Simulation summary

DFT (PBE) run on Li, (110) film, about 11 Å thick, with Cd for the outermost Li finished: density of states within about 0.2 eV of the Fermi energy = 0.525 states/eV per atom
DFT (LDA) run on Hf2Zr2CN3 (P-3m1), (11-20) surface, 7.9 Å film finished: density of states within about 0.2 eV of the Fermi energy = 0.554 states/eV per atom
DFT (PBE) run on ScHf5 (P-62m), (10-10) surface, 19.1 Å film finished: density of states within about 0.2 eV of the Fermi energy = 0.760 states/eV per atom
optB88-vdW run on Bi2GeSe2Te2 (R-3m, No. 166) (remark: doubtful) finished: density of states within about 0.2 eV of the Fermi energy = 0.118 states/eV per atom
DFT (PBE) run on (110)-oriented B4Mo surface (Immm, No. 71), thickness t = 12.6 Å finished: density of states within about 0.2 eV of the Fermi energy = 0.207 states/eV per atom
DFT (PBE) run on L12 Fe3Ge finished: density of states within about 0.2 eV of the Fermi energy = 0.707 states/eV per atom, near-EF spin polarization = -63.06 %, maximum atom-resolved spin moment = 2.140 μ_B; vs measured: ordered moment = 2.2 μB (for Fe, magnetization and Mossbauer spectroscopy)
DFT (r2SCAN) run on L11 PtCu (R-3m), (11-20) surface, 9.6 Å film finished: density of states within about 0.2 eV of the Fermi energy = 0.518 states/eV per atom
DFT (r2SCAN) run on AlB2Re2 (Cmmm, No. 65) finished: density of states within about 0.2 eV of the Fermi energy = 0.274 states/eV per atom
DFT (PBE) run on (11-20)-oriented PTa surface (P-6m2, No. 187), thickness t = 6.6 Å (remark: doubtful) finished: density of states within about 0.2 eV of the Fermi energy = 0.287 states/eV per atom
DFT (LDA) run on (10-10)-oriented B2Mo surface (P6_3/mmc, No. 194), thickness t = 10.1 Å finished: density of states within about 0.2 eV of the Fermi energy = 0.299 states/eV per atom
optB88-vdW run on (100)-oriented orthorhombic PtSi surface (Pnma, No. 62), thickness t = 11.2 Å finished: density of states within about 0.2 eV of the Fermi energy = 0.273 states/eV per atom
DFT (PBE) run on CNTi2 (R-3m, No. 166) finished: density of states within about 0.2 eV of the Fermi energy = 0.327 states/eV per atom, mean Fermi velocity ⟨vF⟩ = 6.058 10⁵ m/s